PBE run on TiPtSi2 (space group #26) finished: bulk modulus B = 148 GPa
LDA run on MgGeTi2O6 (space group #146) finished: bulk modulus B = 165 GPa
PET-OMat-S (machine-learned potential) run on YInAl10N12 (space group #2) finished: bulk modulus B = 222 GPa
PBEsol run on rock-salt PbTe (space group Fm-3m) finished: bulk modulus B = 46 GPa [measured: bulk modulus = 39.8 GPa]
SevenNet-l3i5 (machine-learned potential) run on Zr4TaC5 (space group #139) finished: bulk modulus B = 238 GPa
MACE-MPA-0 (machine-learned potential) run on Mg3Zn2O5 (space group C2/m) finished: bulk modulus B = 159 GPa
PET-MAD-S 1.6 (machine-learned potential) run on Hf2Ge3SiN8 (space group #6) finished: bulk modulus B = 149 GPa
SevenNet-l3i5 (machine-learned potential) run on Sc4In2AlGa3N10 (space group #8) finished: bulk modulus B = 196 GPa
r2SCAN+D4 run on SeS3 (space group #229) finished: bulk modulus B = 90 GPa
PET-MAD-S 1.6 (machine-learned potential) run on TiHfCN (space group #123) finished: bulk modulus B = 258 GPa
MACE-MPA-0 (machine-learned potential) run on TiIrO4 (space group #14) finished: bulk modulus B = 248 GPa
PET-OMAD-S (machine-learned potential) run on ordered Ta0.75Nb0.25C (space group #221) finished: bulk modulus B = 299 GPa
SevenNet-l3i5 (machine-learned potential) run on ordered Ta0.25Nb0.75O2 (space group #65) finished: bulk modulus B = 233 GPa
LDA run on ordered Ga0.8Al0.2P (space group #160) finished: bulk modulus B = 90 GPa
r2SCAN run on ordered BaI1.75Cl0.25 (space group #6) finished: bulk modulus B = 21 GPa
PET-OMat-S (machine-learned potential) run on NiPtAl14 (space group #65) finished: bulk modulus B = 96 GPa